Within MS-B86bl, CuMgRbSe₂ in Cmme is found to have an E_form of -0.9 eV per atom.
Within B1WC, CuAl2PS2 in I-4m2 is found to have a theoretical electronic band gap of 2.3 eV.
Within PET-OMat-S+D3(BJ) (machine-learned potential), diphosphorus pentaselenide (P₂Se₅) in Fdd2 is found to have an E_form of 0.1 eV per atom.
Within SevenNet-l3i5 (machine-learned potential), MoFe2GaN in P4/mmm is found to have an arithmetic mean of the Voigt and Reuss shear moduli of 74.96 GPa, an E_Hill of 204.9 GPa, an elastic stiffness coefficient c11 of 368.6 GPa, an elastic stiffness coefficient c12 of 235.7 GPa, an elastic stiffness coefficient c13 of 182.1 GPa and an elastic stiffness coefficient c33 of 375.5 GPa.
Within r2SCAN, HfP₆Sc₃Zr₂ in C2/m is found to have an electronic density of states near the Fermi level (within about 0.4 eV) of 0.348 states/eV per atom.
NaScPb2O6 in R3 (-0.5% biaxial strain in the (10-10) plane) was studied in MS2, where its theoretical electronic band gap equals 1.2 eV.
AlGaIn₂Sb₄ in R3m was studied in HSE06, where its theoretical direct band gap equals 0.427 eV and its reciprocal of the direction-averaged inverse hole effective mass equals 0.084 m₀.
Within HSE06, AsGaNa in C2/m (-2% (001) biaxial strain) is found to have a maximum first-shell As–neighbour separation r_max of 3.058 Å and an ε_⊥ (normal to the (001) plane) of 1.877 %.
Within r2SCAN+D3(BJ)-ATM, BNT (NaBiTi₂O₆) in P4mm is found to have a total (electronic + ionic) dielectric constant of 34. When Bi0.5Na0.5TiO3 (alloy, perovskite, rhombohedral, R3c) is measured, the static permittivity is 705 (ceramic, 298 K, at 100 kHz, 95% dense, LCR meter).
Within PBEsol, As₂In₃PTe₃Zn₃ in Cm is found to have an E_form of -0.3 eV per atom.
Within r2SCAN, InBN2 in P-4m2 is found to have a theoretical electronic band gap of 1.1 eV.
Within PBEsol, FO₃SeY in P2₁/m (-1.5% strain applied along the [100] axis) is found to have a total (electronic + ionic) dielectric constant of 9.
Within MACE-MPA-0 (machine-learned potential), GeMg₂SiSr₂ in Pmc2₁ is found to have a lowest ω_opt(Γ) (< 0 if imaginary) of 78.39 cm-1.
Al₃InN₆Sc₂ in Pm was studied in PET-OMat-S (machine-learned potential), where its E_form equals -1.1 eV per atom.
BiInPd₃Sn in R3 was studied in LDA (remark: doubtful: it includes the strain energy of another functional's geometry), where its E_form equals -0.3 eV per atom.
AgCu in Pm3̄m was studied in PBEsol+SOC (remark: without LO-TO splitting), where its top zone-centre optical mode equals 200 cm-1.
BeCd₂S₃SeZn in Pm was studied in HSE06 (remark: doubtful: it includes the strain energy of another functional's geometry), where its ΔE_mix vs. Amm2 Cd₂Zn₂S₃Se and Amm2 Cd₂Be₂S₃Se equals 14.49 meV atom⁻¹.
AsGaIn₃Sb₃ in Pmm2 was studied in PBEsol, where its V/N equals 31 Å³ per atom.
Within PBEsol, LuNaO₂ in P6₃/mmc is found to have a lowest ω_opt(Γ) (< 0 if imaginary) of 33.13 cm-1, a one-third of the trace of the high-frequency dielectric tensor of 3.730, a static refractive index n(0) averaged over directions of 1.931 and a birefringence n_∥ − n_⊥ relative to the optic axis of -0.257.
W2VSe4Te2 in P3m1 was studied in HSE06, where its highest spin magnetic moment among all atomic sites equals 1.309 μ_B.
Cu in Fm-3m (+1% biaxial strain in the (110) plane) was studied in PBEsol, where its electronic density of states near the Fermi level (within about 0.2 eV) equals 0.301 states/eV per atom, its average electron speed at the Fermi level equals 10.83 10⁵ m/s, its direction-averaged ω_p equals 9.028 eV, its ρ × λ (directional average) equals 6.571 10⁻¹⁶ Ω m², its E_strain equals 2.217 meV atom⁻¹ and its mean in-plane stress σ_∥ (positive = tensile) equals 2.957 GPa. Experimentally, unstrained Cu (Fm-3m) has a plasma energy of 8.8 eV (Drude fit to optical data).
AlBa₂BiO₆ in Fm3̄m was studied in PBEsol, where its arithmetic mean of the Voigt and Reuss shear moduli equals 91.12 GPa, its E_Hill equals 224.9 GPa, its elastic stiffness coefficient c11 equals 237.9 GPa, its elastic stiffness coefficient c12 equals 92.53 GPa, its elastic stiffness coefficient c44 equals 106.0 GPa and its polycrystalline Poisson's ratio ν (Hill average) equals 0.234.
Within PBEsol, ScZrV2P2 in I4mm is found to have a theoretical electronic band gap of 0.0 eV.
Within r2SCAN, CoTi₂ in I4/mmm (8 GPa) is found to have a (V − V_0)/V_0 of -5.109 %.
Within DD-RSH-CAM, MgN₄SrTi₂ in P4mm is found to have a theoretical direct band gap of 2.196 eV.
Al₂GaP₃ in P3m1 was studied in HSE06+BSE, where its index of refraction n at a wavelength of 589 nm accounting for electron-hole attraction equals 3.261.
AlInMo₂O₈ in P3̄m1 (biaxially strained by +1% in the (0001) plane, cell otherwise fixed) was studied in r2SCAN (remark: without LO-TO splitting), where its top zone-centre optical mode equals 992 cm-1.
Ga₃Mg₂Pd in Pmm2 was studied in HSE06, where its V/N equals 18 Å³ per atom.
AsNO in Cc was studied in GLLB-SC, where its theoretical electronic band gap equals 4.9 eV.
LiAg2NbSe2S2 in P2 was studied in PBEsol, where its speed of sound (shear waves, polycrystal) equals 1.542 km/s and its Debye temperature (elastic) equals 170.2 K.
Within PBEsol, FeTe₅ in C2/m is found to have a calculated density of 6.930 g cm⁻³, an average nearest-neighbor distance ⟨d_NN⟩ of 2.718 Å, an a-axis length of 7.702 Å, a lattice constant b of 12.12 Å, a lattice parameter c of 7.390 Å and an angle β between the conventional lattice vectors a and c of 105.4 degrees.
Within r2SCAN+rVV10, Al₂NiRu₂Ti in Cmmm (fixed TiRu₂RhAl₂ cell) is found to have an electronic density of states near the Fermi level (within about 0.2 eV) of 0.235 states/eV per atom.